formula & space group & system & observed & functional & remark & result \\
\hline
tetragonal O$_{9}$TeW$_{2}$ & P4/mmm, No. 123 & (001)-plane biaxial strain: +2%, cell clamped out of plane & - & rev-vdW-DF2 & - & computed band gap 0.00 eV \\
RbCuTiN2 & P-4m2 & +1.5% uniaxial strain along [001] & - & HSEsol & - & computed band gap 1.81 eV \\
BaPb3 & R-3m & - & - & PET-MAD-S 1.6 (machine-learned potential) & - & volume 34.3 Å³ per atom \\
orthorhombic CuFeO$_{4}$ & Amm2, No. 38 & - & - & r²SCAN+rVV10 & - & magnetic moment 0.41 μB per atom \\
trigonal Mo$_{2}$W & P$\bar{3}$m1, No. 164 & under uniaxial strain of +3% in the [0001] direction & - & DFT (PBE) & doubtful & energy relative to the unstrained cell 12.14 meV/atom \\
YAgOTe & P3m1 & - & - & MACE-MPA-0 (machine-learned potential) & doubtful: it relaxed to a cell whose proportions differ from the given one's by over 8% & elastic constant C44 8.35 GPa; Poisson's ratio (Hill average) 0.415; longitudinal speed of sound in a polycrystal 3.403 km/s; transverse speed of sound in a polycrystal 1.299 km/s; elastic Debye temperature 153.2 K \\
cubic Hf$_{3}$O$_{8}$Zr & Pm$\bar{3}$m, No. 221 & - & - & r²SCAN+rVV10 & - & volume 10.7 Å³ per atom \\
trigonal Al$_{3}$As$_{2}$BP$_{2}$ & P3m1, No. 156 & - & - & r²SCAN+D3(BJ) & - & electron effective mass 0.17 electron masses \\
Ge2Ga2O5 & P-3m1 & at 1 GPa & - & rev-vdW-DF2 & - & volume 11.7 Å³ per atom \\
monoclinic AlAs$_{3}$Ga$_{2}$ & Cm, No. 8 & under uniaxial strain of -0.5% in the [100] direction & - & DFT (PBE) & - & lattice constant a 21.03 Å; lattice constant b 4.082 Å; lattice constant c 7.043 Å; density 4.551 g/cm³; mean distance to the nearest neighbour 2.485 Å; shortest distance from As to its first shell of neighbours 2.477 Å \\
rhombohedral As$_{3}$Ga$_{4}$P & R3m, No. 160 & (0001)-plane biaxial strain: +1%, cell clamped out of plane & As3Ga4P (alloy, F-43m): band gap = 1.72 eV (film, photoluminescence) & DFT (PBE) & - & computed smallest direct gap 0.293 eV \\
cubic F$_{8}$PbSr$_{3}$ & Pm$\bar{3}$m, No. 221 & - & - & PBE0@PBE & - & computed band gap 7.45 eV \\
V5P4Br4 & Cm & - & - & DFT (PBE) & - & computed band gap 0.00 eV \\
orthorhombic FeNi$_{2}$Pt & Pmm2, No. 25 & (001) in-plane biaxial strain of -4.5% & - & SevenNet-0 (machine-learned potential) & - & energy relative to the unstrained cell 28.34 meV/atom; mean in-plane stress, positive in tension -7.568 GPa \\
monoclinic CdSSeZn & Cm, No. 8 & - & Cd0.5Zn0.5S0.5Se0.5 (wurtzite, P63mc): band gap = 2.45 eV (film, 300 K, optical transmission) & DFT-LDA & - & computed band gap 0.73 eV \\
B2 MgSc & Pm$\bar{3}$m, No. 221 & under uniaxial strain of -0.8% in the [110] direction & - & DFT (PBEsol) & - & volume 22.5 Å³ per atom \\